With vdW-DF-cx, we obtain for WReO6 [P4/mmm] (at 9 GPa) a density of states at the Fermi level of 0.158 states/eV per atom.
With LAK, we obtain for RuNiAl2 [P4/mmm] (+3.6% uniaxial strain along [001]) a density of states at the Fermi level of 0.346 states/eV per atom and a mean Fermi velocity of 5.244 10⁵ m/s.
With DFT (LDA), we obtain for NbZrCN [P4/mmm] (-1% uniaxial strain along [100]) a density of states at the Fermi level of 0.346 states/eV per atom, a mean Fermi velocity of 7.965 10⁵ m/s, an energy relative to the unstrained cell of 1.598 meV/atom and a uniaxial stress, positive in tension of -4.497 GPa.
With DFT (LDA), we obtain for rock-salt InN [Fm-3m] a density of states at the Fermi level of 0.024 states/eV per atom.
Calculations on PtNiGe [P6_3/mmc] (at 10 GPa) with DFT-PBE yield a density of states at the Fermi level of 0.628 states/eV per atom.
Calculations on ordered TiSeS0.5Te0.5 [P3m1] (at 2 GPa) with DFT (LDA) yield a density of states at the Fermi level of 0.573 states/eV per atom.
With DFT-PBEsol, we obtain for Au3Pd3Sn2 [Pm] a density of states at the Fermi level of 0.418 states/eV per atom.
With DFT (LDA), we obtain for Sn2CGe [P-4m2] (at 3 GPa) a density of states at the Fermi level of 0.080 states/eV per atom.
Calculations on a free-standing 2D crystal of CdFeBr4 (on the lattice of MnFeBr4) with DFT-r2SCAN yield a density of states at the Fermi level of 0.841 states/eV per atom, a spin polarisation near the Fermi level of -100 % and a largest spin moment on one atom of 3.548 μB.
Calculations on Ir with DFT-PBE yield a density of states at the Fermi level of 0.883 states/eV per atom, a mean Fermi velocity of 8.302 10⁵ m/s, a shear modulus (Hill average) of 227.3 GPa, a Young's modulus (Hill average) of 561.8 GPa, an elastic constant C11 of 597.1 GPa and an elastic constant C12 of 233.2 GPa. Measurements on Ir (Fm-3m) find a shear modulus of 214 GPa, a Young's modulus of 517 GPa (polycrystal, annealed), a C11 of 580 GPa (single crystal, 300 K) and a C12 of 242 GPa (fcc, 298 K).
Calculations on cubic SrRuO3 [Pm-3m] (at 5 GPa) with DFT-PBE yield a density of states at the Fermi level of 0.486 states/eV per atom, a spin polarisation near the Fermi level of 3.03 % and a largest spin moment on one atom of 1.098 μB. Experimentally, SrRuO3 (Pnma) has an ordered moment of 1.4 μB (for Ru, at a low temperature, by neutron diffraction, on a powder).
Calculations on Nb3Co3Ge2Si [P-62m] with DFT-PBEsol yield a density of states at the Fermi level of 0.713 states/eV per atom and a spin polarisation near the Fermi level of 6.29 %.
With DFT-PBEsol, we obtain for RhPb [P6_3/mmc] a density of states at the Fermi level of 0.428 states/eV per atom and a mean Fermi velocity of 6.810 10⁵ m/s.
With SCAN, we obtain for WTaGeSi3 [P4mm] a density of states at the Fermi level of 0.211 states/eV per atom.
Calculations on ordered MnGa0.5Al0.5Ge [P4mm] (-1.6% biaxial strain in the (110) plane) with DFT-PBEsol yield a density of states at the Fermi level of 0.720 states/eV per atom, a spin polarisation near the Fermi level of -72.69 %, a largest spin moment on one atom of 1.641 μB, an energy relative to the unstrained cell of 7.309 meV/atom and a mean in-plane stress, positive in tension of -4.708 GPa.
With DFT-PBE, we obtain for Ru3PtRh2 [P3m1] (-3% biaxial strain in the (0001) plane, other dimensions held) a density of states at the Fermi level of 1.067 states/eV per atom.